## zinc selenide [#225]
DFT (PBEsol) results
remark: without LO-TO splitting
top zone-centre optical mode: 85 cm-1
experiment: ZnSe (zinc blende, F-43m): highest zone-centre phonon 205 cm⁻¹ (powder, 300 K, Raman scattering)

## PbCl2 [Fm-3m]
DFT (PBEsol) results
remark: without LO-TO splitting
top zone-centre optical mode: 177 cm-1

## alpha-beryllium sulfate
DFT (PBEsol) results
remark: without LO-TO splitting
top zone-centre optical mode: 1093 cm-1

## KF [Fm-3m]
PET-OMAD-S (machine-learned potential) results
remark: without LO-TO splitting
top zone-centre optical mode: 175 cm-1
experiment: highest zone-centre phonon 185.8 cm⁻¹

## HgZn2S3 [P3m1]
DFT (PBEsol) results
remark: without LO-TO splitting
top zone-centre optical mode: 335 cm-1

## magnesium antimonide [#164], uniaxial strain ε = -1.5% along [11-20]
PET-MAD-S 1.6+D3(BJ) (machine-learned potential) results
remark: without LO-TO splitting
top zone-centre optical mode: 256 cm-1

## Ti-Ru-Al compound TiRuAl2 [#216]
DFT (PBEsol) results
remark: without LO-TO splitting
top zone-centre optical mode: 380 cm-1

## rock-salt ScSb [Fm-3m]
DFT (PBEsol) results
remark: without LO-TO splitting
top zone-centre optical mode: 221 cm-1